compound; space group; system; theory; remark; result; experiment
Mn₄NiPd₃; P4/mmm, No. 123; -; AM05; -; "density of states N(E) averaged over approximately EF ± 0.2 eV 0.460 states/eV per atom; spin polarization near the Fermi level -37.96 %; maximum local spin moment 3.889 μ_B"; -
8H-ZnS; P63mc; at 6 GPa; LDA; -; computed min. direct gap 2.777 eV; ZnS (8H, P63mc) at ambient pressure: band gap 3.83 eV
hexagonal close-packed zirconium; -; sheared by +4.5% between the [112̄0] and [0001] axes; PET-MAD-S 1.6 (machine-learned potential); -; "strain energy per atom 3.608 meV per atom; shear stress 1.043 GPa"; -
Hf₂PtS₆; P3̄m1, No. 164; ε_[112̄0] = -1%, uniaxial; LDA; -; computed VBM–CBM gap 0.70 eV; -
Pt₅W; P6̄2m, No. 189; -; OFR2; -; density of states N(E) averaged over approximately EF ± 0.2 eV 1.077 states/eV per atom; -
silica (SiO₂); I4̄2d, No. 122; ε_[110] = +2%, uniaxial; r²SCAN; -; static dielectric constant ε0 3.7; unstrained SiO2 (amorphous, fused quartz): static permittivity 3.9 (at 1 MHz)
As₅In₆N; P31m, No. 157; +1% equibiaxial strain in (101̄0), other strain components zero; r²SCAN; -; frequency of the lowest Γ-point optical mode (negative values denote imaginary frequencies) 47.74 cm⁻¹; -
Rb4BeP2; R-3m; -; PBEsol; -; ΔHf -0.34 eV atom⁻¹; -
Co₃S₄Ta; P4̄3m, No. 215; -; BEEF-vdW; "not the ground state; doubtful: the cells may be in different spin or electronic states, so their differences needn't come from the stated change"; atomic volume 19.9 Å³ per atom; -
SrPtSi3; I4mm; -; r²SCAN; -; ΔHf -0.69 eV atom⁻¹; -
BaBrCaSb; R3̄m, No. 166; -; PBEsol; without LO-TO splitting; highest phonon wavenumber at q = 0 (without LO–TO splitting) 179 cm⁻¹; -
BeBiNa; P6₃/mmc, No. 194; -; LDA; -; harmonic average of the effective mass of holes over crystal directions 0.169 m0; -
CdPb₄Te₅; I4/mmm, No. 139; -; DSH; -; computed VBM–CBM gap 0.55 eV; -
Cd₆MgTe₇; R3m, No. 160; -; PET-OMat-S (machine-learned potential); -; "elastic constant C44 10.95 GPa; Poisson's ratio (Voigt–Reuss–Hill average) 0.338; polycrystalline longitudinal sound velocity 3.138 km s⁻¹; polycrystalline transverse sound velocity 1.551 km s⁻¹; θD from elastic constants 156.9 K"; -
AgBr₂K; P4/nmm, No. 129; -; PBEsol; doubtful; harmonic average of the effective mass of holes over crystal directions 0.963 m0; -
SSe₂TeZr₂; Pm, No. 6; ε_[001] = +2.4%, uniaxial; r2SCAN+D3(BJ); doubtful: the gap is so narrow that the bands may be crossed or inverted; computed VBM–CBM gap 0.08 eV; -
Ge₂MoSi₂Ti; Amm2, No. 38; -; LDA; -; atomic volume 14.1 Å³ per atom; -
SeSnTe; P3̄m1, No. 164; at the lattice parameters of PtSeTe; optB88-vdW; -; frequency of the lowest Γ-point optical mode (negative values denote imaginary frequencies) 64.61 cm⁻¹; -
Ga₄O₇Sr; C2/c, No. 15; -; HSE06; -; computed VBM–CBM gap 4.39 eV; -
CuIrNi2Al4; Pmm2; -; MS-B86bl; -; atomic volume 12.6 Å³ per atom; -
copper(III) fluoride (CuF₃); P6₃22, No. 182; ε_biax = -1% in the (101̄0) plane; BLYP+D3(BJ); without LO-TO splitting; highest phonon wavenumber at q = 0 (without LO–TO splitting) 487 cm⁻¹; -
GaGe₂P; I4̄2d, No. 122; -; PBEsol; -; atomic volume 21.6 Å³ per atom; -
Al₃Fe₃PtRu₂Ti₃; Imm2, No. 44; -; HSE06; -; computed VBM–CBM gap 0.00 eV; -
AsCdPSn; I2₁2₁2₁, No. 24; -; HISS; -; atomic volume 26.4 Å³ per atom; -
BCo₂GeY; I4mm, No. 107; -; PBEsol; -; K0 145 GPa; -
NaCl-type strontium oxide; -; ε_[001] = +2.25%, uniaxial; PET-OMat-S (machine-learned potential); -; "strain energy per atom 3.357 meV per atom; σ (uniaxial, tension positive) 2.638 GPa"; -
Al₃AsBP₃; Pm, No. 6; -; PBEsol; -; atomic volume 18.6 Å³ per atom; -
AuCMnSc₂; P4/mmm, No. 123; at 2 GPa; PBEsol; not the ground state; "density of states N(E) averaged over approximately EF ± 0.2 eV 0.700 states/eV per atom; maximum local spin moment 0.000 μ_B"; -
ZrTiAu8; P4/m; -; PBEsol; -; "polycrystalline longitudinal sound velocity 3.771 km s⁻¹; polycrystalline transverse sound velocity 1.678 km s⁻¹; θD from elastic constants 219.0 K"; -
mercury telluride (HgTe); F4̄3m, No. 216; at 1 GPa; PBEsol; without LO-TO splitting; highest phonon wavenumber at q = 0 (without LO–TO splitting) 115 cm⁻¹; HgTe (zinc blende, F-43m): highest zone-centre phonon 116 cm⁻¹ (film, 1.5 K, resonant Raman scattering)
BaY; P6₃/mmc, No. 194; -; HSE06; doubtful; ⟨vF⟩ 2.356 10⁵ m/s; -
CoNi₃Sc₆Zn₂; I4mm, No. 107; ε_biax = +0.8% in the (001) plane; TM; -; density of states N(E) averaged over approximately EF ± 0.4 eV 0.689 states/eV per atom; -